| compound | space group | system | method | remark | static dielectric constant κ | experiment |
|---|---|---|---|---|---|---|
| ordered Sc0.5Al0.5N | Pna21, orthorhombic | -0.75% (100) biaxial strain | GGA-PBEsol | - | 14 | - |
| lithium nitride (Li3N) | P6/mmm, hexagonal | uniaxial strain ∥ [0001]: +1%, transverse dimensions constant | GGA-PBEsol | doubtful | 11 | unstrained Li3N (P6/mmm): static permittivity = 6 (along c, infrared reflectivity) |
| Al5GaN6 | P31m | -4.5% uniaxial strain along [0001], other dimensions held | GGA-PBEsol | - | 9 | - |
| LiI | Fm-3m | - | PBE+D3(BJ) | - | 13 | static permittivity = 16.904 (300 K) |
| SiSnGe2O8 | Cmmm | - | GGA-PBEsol | - | 15 | - |
| H4NF | P63mc | -0.5% biaxial strain in the (0001) plane | r²SCAN | - | 4 | - |
| La2WO6 | R-3, rhombohedral | - | GGA-PBE | - | 19 | - |
| ordered AlSb0.25As0.75 | P-43m, cubic | - | r²SCAN | doubtful | 11 | - |
| Cs2AgYCl6 | Fm-3m | - | GGA-PBEsol | - | 11 | - |
| ZnO | P63mc | - | GGA-PBEsol | doubtful | 11 | ZnO (wurtzite, P63mc): static permittivity = 9 |
| ordered Sn0.25Si0.75O2 | Immm, orthorhombic | -3% (010) biaxial strain | GGA-PBEsol | - | 12 | - |
| ScGaN2 | R-3m | +1% biaxial strain in the (0001) plane, other dimensions held | GGA-PBEsol | - | 51 | - |
| anatase-type stannic oxide | - | -1.2% (001) biaxial strain | GGA-PBEsol | - | 9 | unstrained SnO2 (P42/mnm): static permittivity = 9 (ceramic) |
| Cu2InGaO4 | P-3m1, trigonal | - | GGA-PBEsol | doubtful | 10 | - |
| K4CdP2 | R-3m, rhombohedral | +1.6% axial strain in the [11-20] direction | GGA-PBEsol | doubtful | 9 | - |
| ordered Al0.25In0.75P | P-43m, cubic | - | GGA-PBEsol | doubtful | 13 | - |